Simulation summary

When GaSI (Pca21) is calculated with r2SCAN, the r2SCAN electronic dielectric constant is 4.69.
When ordered ZnTe0.5Se0.5 (R3m) is calculated with r2SCAN+rVV10, the ρ is 5.55 g/cc, the energy relative to competing phases is 31 meV atom⁻¹ and the atomisation energy per atom is 2.79 eV per atom.
We ran HSE06 on CdBe3Te4 (P-43m) and found that its computed minimum direct band gap is 2.65 eV.
We ran r2SCAN on CsCl-type CdSc and found that its ρ is 5.99 g/cc, its energy relative to competing phases is -66 meV atom⁻¹, its atomisation energy per atom is 2.87 eV per atom and its electronic DOS g(EF) is 0.80 per eV per atom.
We ran r2SCAN+rVV10 on the (100) surface of TeF6 (Pnma) and found that its specific surface energy is 0.13 J m⁻².
When CaSi2O5 (Pbam) is calculated with r2SCAN with independent particles and HSE06's gap, the Abbe no. is 83.5, the difference in optical absorption threshold between polarizations is 0.24 eV, the high-frequency dielectric constant ε∞ in the independent-particle approximation is 3.07, the maximum theoretical power conversion efficiency (PCE) of a solar absorber layer 500 nm thick is 0.0 % and the optical absorption coefficient α at 589 nm is 0.00 per μm.
When Ag5Ti2 (I4/mmm) is calculated with anisotropic Eliashberg theory in r2SCAN, the anisotropic Migdal–Eliashberg critical temperature Tc (r²SCAN, SOC-corrected where applicable) is 0.0 K.
We ran HSE06+D3 on HfFeCl6 (P-31c) and found that its average volume per atom is 24.5 Å3/atom. In the lab, HfFeCl6 (P-31c) shows a volume of 25.10 Å³/atom (diffraction).